DFT results

According to GGA-PBEsol, Ga4NPAs2 (space group Amm2) has a minimum optical phonon frequency ω_min at the Γ point (imaginary modes negative) of 63.80 cm-1.
According to r²SCAN, HfSn3S8 (space group P2) has a maximum zone-centre phonon frequency ω_max of the modelled cell of 361.9 cm-1 and a mixing energy relative to SnS2 and HfS2 in the Pbcn structure of 4.833 meV atom⁻¹.
At the PET-MAD-S 1.6 (machine-learned potential) level, Ge2Sn4SiC (space group Amm2) (+1.6% uniaxial strain along [100], other dimensions held) (remark: without LO-TO splitting) shows an ω_max(Γ) of 515 cm-1.
According to PET-MAD-S 1.6 (machine-learned potential), Ba2Zn2AsSbF2 (space group P4mm) (-1% uniaxial strain along [100]) has a minimum optical phonon frequency ω_min at the Γ point (imaginary modes negative) of 64.00 cm-1.
According to r²SCAN-L, ordered Hf0.5Zr0.5Rh2 (space group F-43m) has a volume per atom of 16.5 A^3/atom.
At the PET-OMat-S+D3(BJ) (machine-learned potential) level, Bi4Sb2S3 (space group P-3m1) (+2.25% biaxial strain in the (0001) plane) shows a minimum optical phonon frequency ω_min at the Γ point (imaginary modes negative) of 24.54 cm-1.
According to GGA-PBEsol, Ca2DyS3 (space group P-3m1) has a mean density of states in a window of roughly ±0.2 eV centred on EF of 1.123 states/eV per atom, a spin polarisation in the vicinity of the Fermi level of -85.09 % and a maximum atom-resolved spin moment of 4.505 μ_B.
At the GGA-PBEsol level, rhombohedral perovskite LaGaO3 (at 15 GPa) shows a volume per atom of 10.9 A^3/atom. In the lab, LaGaO3 (R-3c) at ambient pressure shows a volume of 11.91 Å³/atom (diffraction).
At the GGA-PBEsol level, ordered LiMg0.5Zn0.5H3 (space group R3) shows an ε(0) of 14.6.
According to r²SCAN, ordered HfZr0.5Ti0.5N (space group Amm2) has a volume per atom of 14.8 A^3/atom.
According to LDA, Ge3C (space group R-3m) (on the lattice of Si3C) has a mean density of states in a window of roughly ±0.2 eV centred on EF of 0.169 states/eV per atom.
According to GGA-PBEsol, Li3H3I2ClBr3 (space group Cm) has a theoretical Eg^dir of 3.850 eV.
According to r²SCAN+D3(BJ), SiSbSe3 (space group R-3) (remark: without LO-TO splitting) has an ω_max(Γ) of 545 cm-1.
At the r²SCAN level, MgNb2Ir3 (space group P4/mmm) shows a mean density of states in a window of roughly ±0.2 eV centred on EF of 0.750 states/eV per atom, an orientationally averaged unscreened plasma frequency of 6.106 eV, a Drude plasma frequency for light polarized in the basal plane of 6.509 eV, a Drude plasma frequency for light polarized along c of 5.208 eV, a ρ × λ (directional average) of 8.185 10⁻¹⁶ Ω m² and a basal-plane resistivity scaling figure of merit (ρ0λ) of 7.157 10⁻¹⁶ Ω m².
According to BEEF-vdW, CaPtBi2 (space group P-6m2) has a mean density of states in a window of roughly ±0.4 eV centred on EF of 0.605 states/eV per atom.
According to BEEF-vdW, ZrPt2S2Se4 (space group Cm) has a CBM effective mass of 0.54 m_e.